DFT results

trigonal Se, (11-20) biaxial strain, ε = -0.8% by HSE06+D3(BJ) => calculated direct gap Eg,dir 1.867 eV; vs measured: unstrained Se (P3221): smallest direct gap 1.95 eV (at an unstated temperature)
Al7P4Sb3 (R3) by BEEF-vdW => heat of formation -0.39 eV/atom
ScLiGaAl (Pmmm, orthorhombic) by hybrid DFT (HSE06) => cell volume per atom 17.3 Å^3/atom
Sn2Ge5C (Cmm2, orthorhombic), (100) plane strained biaxially by +1.6%, remaining dimensions unchanged by DFT (r2SCAN) => near-Fermi-level density of states (DOS, window half-width ≈ 0.2 eV) 0.116 states/eV per atom, energy relative to the unstrained structure 6.278 meV per atom, average of the two in-plane principal stresses (tension taken as positive) 2.672 GPa
ordered In0.25Al0.75Sb0.5As0.5 (Amm2, orthorhombic) by DFT (r2SCAN) (remark: without LO-TO splitting) => highest-frequency Γ mode without LO–TO splitting 345 cm-1
ScZn2Sb (I4/mmm, tetragonal) by HISS => calculated Eg 0.00 eV
KAcSeTe (R3m, rhombohedral) by r2SCAN+D3(BJ) => harmonic average of the effective mass of holes over crystal directions 0.622 mₑ
LiScTe2 (P3m1, trigonal) by TM => electron effective mass m* 0.71 mₑ
ZnSnO3 (Amm2, orthorhombic) by revTPSS (remark: doubtful) => harmonic average of the effective mass of holes over crystal directions 1.421 mₑ
Si4C3Ge (I-42m, tetragonal), uniaxial strain ∥ [110]: -0.5% by DFT (PBEsol) => energy relative to the unstrained structure 0.297 meV per atom, uniaxial stress (+ tensile, − compressive) -1.524 GPa
YFI2 (P63/mmc, hexagonal), (11-20) plane strained biaxially by +3%, remaining dimensions unchanged by r2SCAN+D3(BJ) => wavenumber of the lowest-lying optical phonon at the Brillouin zone centre (negative if imaginary) 10.09 cm-1
Cs2HfF6 (P-3m1, trigonal) by AM05 => mean electronic dielectric constant ε∞ 2.298, static refractive index n(0) averaged over directions 1.516, Δn (ne − no) -0.025
RbSnH (Ama2) by PET-OMAD-S (machine-learned potential) => bulk modulus 13 GPa
Na2YBiTe4 (P2/m, monoclinic) by DFT (r2SCAN) => cell volume per atom 32.5 Å^3/atom
Sn2PbSi5 (P-42m, tetragonal) by hybrid DFT (HSE06) => wavenumber of the lowest-lying optical phonon at the Brillouin zone centre (negative if imaginary) 61.21 cm-1
Ta2Ru2VN5 (P-6m2, hexagonal) by DFT (r2SCAN) => heat of formation -0.42 eV/atom
ZrSnSSe3 (P3m1), at 2 GPa by rVV10 => wavenumber of the lowest-lying optical phonon at the Brillouin zone centre (negative if imaginary) 29.57 cm-1
In2BAlSb2P2 (P1) by DFT (PBEsol) => heat of formation -0.06 eV/atom
CaTaP2 (R-3m, rhombohedral) by PET-OMAD-S (machine-learned potential) => cell volume per atom 18.7 Å^3/atom
W3NbGeSi7 (P4mm, tetragonal) by DFT (r2SCAN) => electrical resistivity at 300 K 21.2 uOhm cm
PdSnF6 (R-3, rhombohedral) by DFT (PBEsol) (remark: without LO-TO splitting) => highest-frequency Γ mode without LO–TO splitting 509 cm-1
MgScCuSn (F-43m, cubic) by DFT (PBEsol) => direction-averaged ρλ 21.66 10⁻¹⁶ Ω m², Hill-averaged Poisson ratio 0.318, isotropic aggregate VP 4.579 km s⁻¹, shear sound speed (polycrystalline) 2.368 km s⁻¹, θD from the mean sound velocity 297.1 K
ordered Ta0.5Nb0.5PtPd4 (C2/m, monoclinic), uniaxial strain ∥ [100]: +1.5% by DFT (PBEsol) => cell volume per atom 15.0 Å^3/atom
B2Al3N3P2 (R3m, rhombohedral) by r2SCAN+SOC => near-Fermi-level density of states (DOS, window half-width ≈ 0.2 eV) 0.097 states/eV per atom
NbRuBi (F-43m) by PET-MAD-S 1.6 (machine-learned potential) => polycrystalline shear modulus in the Voigt-Reuss-Hill approximation 49.49 GPa, Young's modulus (Voigt–Reuss–Hill average) 135.1 GPa, elastic modulus C11 270.9 GPa, elastic modulus C12 114.2 GPa, elastic modulus C44 36.07 GPa, Hill-averaged Poisson ratio 0.365
ordered EuCuSi0.5Ge0.5 (P-6m2, hexagonal) by hybrid DFT (HSE06) (remark: doubtful: it relaxed to a cell whose proportions differ from the given one's by over 8%) => wavenumber of the lowest-lying optical phonon at the Brillouin zone centre (negative if imaginary) 68.29 cm-1
Al2NP (Pmc21, orthorhombic) by DFT (PBEsol) (remark: without LO-TO splitting) => highest-frequency Γ mode without LO–TO splitting 665 cm-1
NaLuRuH6 (F-43m, cubic) by PET-OMAD-S (machine-learned potential) => bulk modulus 65 GPa
Ba2ScAuO6 (Fm-3m, cubic) by DFT (r2SCAN) (remark: doubtful) => harmonic average of the effective mass of holes over crystal directions 2.934 mₑ
AgInZrTe3 (P21/m, monoclinic) by DFT (PBEsol) => calculated Eg 0.00 eV
ordered NaSbS0.5TeSe0.5 (P1, triclinic) by DFT (r2SCAN) => wavenumber of the lowest-lying optical phonon at the Brillouin zone centre (negative if imaginary) 40.23 cm-1
In3Ga3SSe5 (Cm), +1.5% biaxial strain in the (001) plane, other dimensions held by r2SCAN+D3(BJ) => average nearest-neighbour interatomic distance 2.496 angstrom, shortest bond length from S to its first coordination sphere 2.361 angstrom, longest S–X distance (X = first-shell neighbor) 2.404 angstrom